Computed values

1. NaCl-type ThSe: GGA-PBEsol ρ(300 K) 12.5 μΩ-cm
2. NiBe₂Zn (space group Fm3̄m): r²SCAN r2SCAN resistivity of a square wire of width 8 nm at 300 K 13.3 μΩ-cm
3. PbTiO₃ (space group Amm2): r²SCAN+rVV10 volume 12.4 Å³ per atom [experimental value: PbTiO3 (P4mm): volume = 12.68 Å³/atom (298 K, diffraction)]
4. (NO)(ClF4) (space group I4cm): HSE06+D3 calculated electronic band gap 3.73 eV
5. LiIr (space group P6̄m2): GGA-PBEsol electron-phonon resistivity ρe-ph at 300 K in the lowest-resistivity direction (SOC included) 10.28 μΩ-cm, anisotropy of the resistivity tensor (largest/smallest eigenvalue) with spin-orbit effects 95.61, phonon-limited resistivity at 77 K from the Ziman formula, including spin-orbit coupling 2.59 μΩ-cm, temperature coefficient of the phonon-limited resistivity at 300 K with spin-orbit coupling 0.358 % per K, Drude electron collision time at 300 K with spin-orbit effects included 10.4 fs, unscreened plasma energy ħω_p (PBEsol, spin-orbit interaction included) 5.53 eV
6. ordered Ga₀.₇₅Al₀.₂₅S (space group P2₁/m): r²SCAN volume 22.6 Å³ per atom
7. PbSeF₆ (space group R3̄): r²SCAN volume 13.4 Å³ per atom
8. Ir₂BeSi (space group Fm3̄m): r²SCAN volume 11.8 Å³ per atom
9. Na₂WO₄ (space group Fd3̄m): DD-r²SCANH with spin-orbit coupling offset of the lowest direct gap above the band gap computed with DD-r²SCANH 0.00 eV
10. Nb₂CN (space group R3̄m): isotropic Eliashberg theory in PBEsol Tc (isotropic Migdal–Eliashberg) 8.4 K
11. LaSbF₆ (space group Amm2): r²SCAN+rVV10 crystal density 5.70 g/cm3, energy relative to the most stable decomposition products 39 meV atom⁻¹, cohesion energy 5.04 eV/atom
12. CsNbO3 (space group Pm-3m): r²SCAN+rVV10 wavenumber of the softest optical phonon -369 cm^-1, top of the phonon spectrum at Γ with the LO–TO correction applied 622 cm^-1
13. CsC2O2 (space group C2/m): r²SCAN+rVV10 volume 17.8 Å³ per atom
14. Li₄Ca₃Ge₄ (space group Immm): a learned potential, which relaxed it where DFT didn't volume of the structure optimised with an ML potential alone 21.17 Å³ per atom, formation energy of the structure optimised solely with a machine-learnt potential -0.383 eV/atom, energy above hull after MLIP-only relaxation 150 meV atom⁻¹
15. BaPbF₆ (space group R3̄): r²SCAN+rVV10 crystal density 6.52 g/cm3, energy relative to the most stable decomposition products -24 meV atom⁻¹, cohesion energy 4.34 eV/atom
16. Os₂AlSi (space group P4/mmm): r²SCAN volume 13.0 Å³ per atom